First-principles data

CaC2 (I4/mmm) (2 GPa) was studied in PET-OMAD-S (machine-learned potential), where its atomic volume equals 14.9 Å3/atom. Measurements on CaC2 (P-1) at ambient pressure find a volume of 16.32 Å³/atom (diffraction). Ga2In2PSb3 (P-4m2) was studied in r2SCANh, where its atomic volume equals 29.2 Å3/atom. Within GGA-PBEsol, AuIn3Ag12 (Fmm2) is found to have an atomic volume of 17.4 Å3/atom. Within HSE06+D3, Zr2IClBr4 (Cm) (Cm atomic arrangement with 67% mixed pairs) is found to have an atomic volume of 34.4 Å3/atom. Within HISS, In2AuNi5 (I4/mmm) (remark: doubtful) is found to have an atomic volume of 14.9 Å3/atom. Within rev-vdW-DF2, VWS4 (Cm) is found to have an atomic volume of 17.3 Å3/atom. Within GGA-PBEsol, Zn7MgS4Se4 (P3m1) is found to have an atomic volume of 21.1 Å3/atom. Within PET-OMAD-S (machine-learned potential), Cu2ZnCdGa2S6 (P1) (+1.2% biaxial strain in the (001) plane) is found to have an atomic volume of 19.7 Å3/atom.